With PBE, we obtain for NaGaSi2O6 (C2/c, no. 15) a density of 3.730 g/cm³, a mean distance to the nearest neighbour of 1.740 Å, a lattice constant a of 9.718 Å, a lattice constant b of 8.828 Å, a lattice constant c of 5.342 Å and a β of the conventional cell of 107.9 °. Measurements on it find a = 9.555, b = 8.701, c = 5.269 Å (single crystal, 295 K, single-crystal X-ray diffraction, on the paper's own axes).

With PBE+D3(BJ), we obtain for an ilmenite-type zinc metastannate(10-11) slab (8.9 Å film) an electron affinity of 5.58 eV.

With PBE, we obtain for a Cu3Sn(0001) slab (P6_3/mmc, no. 194) (8.5 Å film) a density of states within about 0.2 eV of the Fermi level of 0.270 states/eV per atom.

With WC, we obtain for an InAlBAs3(11-20) slab (P3m1, no. 156) (7.9 Å film) an ionization energy of 5.01 eV.